[PBEsol] Al2O3 [R-3], +1.5% shear strain between [1-100] and [0001]: ⟨dNN⟩ = 1.859 Å, smallest first-neighbour distance of oxygen = 1.843 Å, d_max from O to its first coordination shell = 2.025 Å
[PBE+D3(BJ)] W3MoTe8 [Pm], at 2 GPa: cell volume per atom = 23.7 Å3/atom
[MEAM (force field)] Si5C3 [Cm, monoclinic]: cell volume per atom = 12.7 Å3/atom
[PBE+D3(BJ)] WMoS2Se2 [P-6m2, hexagonal], -0.5% biaxial strain in the (0001) plane: lowest zone-center optical phonon frequency (negative if imaginary) = 30.41 1/cm
[SevenNet-0+D3(BJ) (machine-learned potential)] PbO (lead(II) oxide), sheet, +2% uniaxial strain along a shortest lattice vector: elastic strain energy = 1.597 meV atom⁻¹, uniaxial membrane stress (negative in compression) = 0.780 N/m
[r2SCAN] Sn3GeSe4 [Imma]: me* = 0.14 m_e
[GW (G0W0 from PBE)] GeSi2 [I-4m2, tetragonal], +1% uniaxial strain along [001]: calculated lowest direct band-gap energy E_dir = 1.164 eV
[PBEsol] FeGeSi [Ima2, orthorhombic], spins alternating (110) planes: maximum spin magnetic moment on a single atom = 0.000 μ_B, E − EFM (reference started ferromagnetic) = 71.04 meV per Fe atom
[PBEsol] antiperovskite Sr3SnO: cell volume per atom = 26.5 Å3/atom
[PBE] ZnGeN2 (zinc germanium nitride) [R-3m, rhombohedral]: cell volume per atom = 9.9 Å3/atom [experimental value: ZnGeN2 (Pna21): volume 11.40 Å³/atom (diffraction)]
[LDA] W2TaReS8 [P-6m2, hexagonal]: calculated Eg = 0.00 eV
[LDA] SrCuOS [Pm, monoclinic], -1% uniaxial strain along [100]: d_max from S to its first coordination shell = 2.573 Å, average lateral strain = 0.397 %
[PBE] HgZnTe2 [P-4m2, tetragonal], -3% uniaxial strain along [001]: lowest zone-center optical phonon frequency (negative if imaginary) = 29.79 1/cm
[LDA] 1T-hafnium diselenide [P-3m1, trigonal] (remark: doubtful: the gap is so narrow that the bands may be crossed or inverted): calculated lowest direct band-gap energy E_dir = 1.174 eV [experimental value: smallest direct gap 2.02 eV (1T, reflectivity)]
[PBEsol] CaYb [Pmmn, orthorhombic], -0.75% uniaxial strain along [100] (remark: doubtful): near-Fermi-level density of states (DOS, window half-width ≈ 0.2 eV) = 1.048 states/eV per atom
[PBEsol] PtCu3 [Pm-3m, cubic]: near-Fermi-level density of states (DOS, window half-width ≈ 0.2 eV) = 0.463 states/eV per atom, GH = 62.11 GPa, aggregate Young's modulus Y (VRH) = 168.6 GPa, C11 = 243.6 GPa, C12 = 173.5 GPa, C44 = 91.14 GPa
[RPBE] NbTaV2Si4 [Pmmm, orthorhombic], on the lattice of HfTaV2Si4: near-Fermi-level density of states (DOS, window half-width ≈ 0.2 eV) = 0.620 states/eV per atom
[MACE-MPA-0 (machine-learned potential)] CdCoO2 [Cmmm, orthorhombic]: bulk modulus B0 = 133 GPa
[PBEsol] GeSiC2 [Pmm2]: near-Fermi-level density of states (DOS, window half-width ≈ 0.2 eV) = 0.258 states/eV per atom, ⟨vF⟩ = 7.633 10⁵ m/s
[MS2] PbSiCSn [P3m1, trigonal]: near-Fermi-level density of states (DOS, window half-width ≈ 0.4 eV) = 0.336 states/eV per atom
[LDA] ScZrRu3Ni3 [P-4m2, tetragonal]: near-Fermi-level density of states (DOS, window half-width ≈ 0.2 eV) = 0.982 states/eV per atom
[HSE06] orthorhombic silicon disulfide: calculated lowest direct band-gap energy E_dir = 4.134 eV
[r2SCAN] In4TeSeS2, sheet, -2% uniaxial strain in its plane, at right angles to a shortest lattice vector: calculated lowest direct band-gap energy E_dir = 1.914 eV
[PET-MAD-S 1.6 (machine-learned potential)] SiGe [Imm2, orthorhombic]: E_form = 0.00 eV/atom